Computed values

crystal & space group & theory & result & experiment \\
\hline
CrB-type vanadium monoboride & - & r2SCAN & lattice constant a 3.030 Å; lattice constant b 8.005 Å; lattice constant c 2.957 Å; density 5.718 g/cm³; mean distance to the nearest neighbour 2.005 Å; shortest distance from V to another atom 2.224 Å & a = 3.1, b = 8.17, c = 2.98 Å (diffraction, on the paper's own axes), density 5.6 g/cm³ \\
magnesium selenide & P4$_2$/mnm & HSE06 & lattice constant a 7.171 Å; lattice constant c 4.261 Å; density 3.131 g/cm³; mean distance to the nearest neighbour 2.555 Å & MgSe (phase not stated): density 4.21 g/cm³ \\